Computed values

r2SCAN+D3 run on NaCl-type ytterbium monosulfide finished: elastic constant C33 = 193 GPa, elastic constant C44 = 42.8 GPa, elastic constant C66 = 42.8 GPa
BLYP run on A15 V3Sn (Pm-3n) finished: cell parameter a = 5.024 Å [experiment: a = 4.975 Å (diffraction)]
HSE06 hybrid DFT run on Tl2S (R3), on the r2SCAN+rVV10 structure finished: computed direct gap Eg^dir = 1.50 eV [experiment: band gap = 1.12 eV (anti-CdI2-type superstructure, optical absorption)]
rev-vdW-DF2 run on pyrite-type MnTe2 (Pa-3) (remark: in its own antiferromagnetic order) finished: net spin moment = 0.0 μ_B/atom
SCAN run on tetragonal Ga3Nb5 (No. 140) finished: cell parameter a = 10.307 Å, cell length c = 5.029 Å [experiment: a = 10.301, c = 5.06 Å (diffraction)]
DFT-LDA run on tetragonal CsPb2Br5 (I4/mcm) finished: elastic constant C33 = 22.1 GPa, elastic constant C44 = 11.8 GPa, elastic constant C66 = 20.0 GPa
HSE06+D3 run on fcc cesium finished: cell parameter a = 7.588 Å
B3LYP run on CePO4 (P21/c) finished: cell volume per atom = 13 Å^3/atom [experiment: volume = 12.48 Å³/atom (diffraction)]
PBE+D3 run on orthorhombic Cu2Y (No. 74) finished: cell parameter a = 4.255 Å, b = 6.681 Å, cell length c = 7.241 Å [experiment: a = 4.308, b = 6.891, c = 7.303 Å (diffraction, on the paper's own axes)]
r2SCAN+D3 run on monoclinic Pr2Te4O11 (No. 15) finished: cell volume per atom = 15 Å^3/atom [experiment: volume = 14.89 Å³/atom (diffraction)]
rVV10 run on B1 lithium chloride finished: P-wave velocity = 5.62 km s⁻¹, S-wave velocity VS = 3.29 km s⁻¹, Debye temperature TD = 424 K [experiment: longitudinal speed of sound = 5.26 km/s (298 K), transverse speed of sound = 3.058 km/s (NaCl structure, polycrystal, derived from elastic constants and density, VRH average), Debye temperature = 422 K (calorimetric, low-temperature limit)]
GGA-PBE run on orthorhombic cerium tritelluride (CeTe3) (No. 63) (remark: in its own antiferromagnetic order) finished: net spin moment = 0.0 μ_B/atom
r2SCAN meta-GGA run on mohite (dicopper tin trisulfide) finished: cell volume per atom = 20 Å^3/atom [experiment: volume = 20.06 Å³/atom (293 K, diffraction)]
PBE+D3 run on Tl3CuNb2Se12 (P21/c) (remark: D3 may have made this false) finished: cell volume per atom = 26 Å^3/atom [experiment: volume = 26.09 Å³/atom (175 K, diffraction)]
r2SCAN+rVV10 run on haydeeite (Cu3MgO6H6Cl2) finished: computed E_gap = 1.3 eV
PBE0 run on tetragonal Pb2RbBr5 (No. 140) finished: cell parameter a = 8.503 Å, cell length c = 15.238 Å [experiment: a = 8.445, c = 14.593 Å (tetragonal (NH4)Pb2Br5 type, 300 K, synchrotron X-ray powder diffraction)]